Calculated properties

Formula; Symmetry; System; Theory; Result; expt.
wurtzite carborundum; -; substitutional zinc on the silicon site (Zn_Si), 1 in 18; r2SCAN meta-GGA; "lattice constant a 3.080 Å; lattice constant c 5.091 Å; mean distance from the doped site to its 4 nearest neighbours 2.044 Å; change in volume per atom 1.255 %"; -
half-Heusler TiPtGe; F-43m, cubic; substitutional chromium on the titanium site (Cr_Ti), 25% Cr; r2SCAN meta-GGA; "lattice constant a 5.945 Å; mean distance from the doped site to its 4 nearest neighbours 2.582 Å; change in volume per atom -0.262 %"; -
orthorhombic ruthenium dinitride (RuN2); Pnnm, orthorhombic; -; r2SCAN meta-GGA; "lattice constant a 4.066 Å; lattice constant b 4.887 Å; lattice constant c 2.710 Å; density 7.960 g/cm³; mean distance to the nearest neighbour 1.574 Å; shortest distance between two atoms 1.331 Å"; a = 4.073, b = 4.888, c = 2.707 Å (on the paper's own axes)
PdCuIn4; I422; Au substituting for Pd, 12.5% Au; r2SCAN meta-GGA; "lattice constant a 6.672 Å; lattice constant c 5.393 Å; mean distance from the doped site to its 10 nearest neighbours 2.863 Å; change in volume per atom 0.565 %"; -
Hf2Zn3Ga; Pmm2; -; r2SCAN meta-GGA; "lattice constant a 3.156 Å; lattice constant b 4.263 Å; lattice constant c 7.371 Å"; -
ordered MoSe1.6Te0.4; -; 2D sheet; DFT (PBEsol); "lattice constant a 3.312 Å; lattice constant b 28.61 Å; height between the outermost atoms 3.843 Å"; -
Ir3Cu4Al3; P-1; Zn substituting for Cu (next to 4 Al, 4 Cu and 3 Ir), 1 in 12; DFT (PBEsol); "lattice constant a 2.818 Å; lattice constant b 5.902 Å; lattice constant c 8.558 Å; mean distance from the doped site to its 11 nearest neighbours 2.645 Å; change in volume per atom 0.607 %"; -
orthorhombic indium(II) sulfide; -; substitutional chromium on the sulfur site (Cr_S), 1 in 16; DFT (PBEsol); "lattice constant a 4.224 Å; lattice constant b 10.76 Å; lattice constant c 3.956 Å; mean distance from the doped site to its 3 nearest neighbours 2.676 Å; change in volume per atom -2.530 %"; -